Computed values

crystal, symmetry, system, functional, result, measured
hexagonal Ru3Ni, No. 187, -, PBEsol, DOS near EF (about ±0.2 eV) 0.953 states/eV per atom; average Fermi velocity 4.063 10⁵ m/s; Hill-averaged shear modulus GH 161.3 GPa; Young's modulus E in the Hill approximation 411.9 GPa; elastic tensor component C11 561.6 GPa; elastic tensor component C12 196.7 GPa, -
orthorhombic CsO, No. 71, +1.2% biaxial strain in the (001) plane, r²SCAN, average volume per atom 26.9 Å³/atom, unstrained CsO (Immm): volume = 26.11 Å³/atom (diffraction)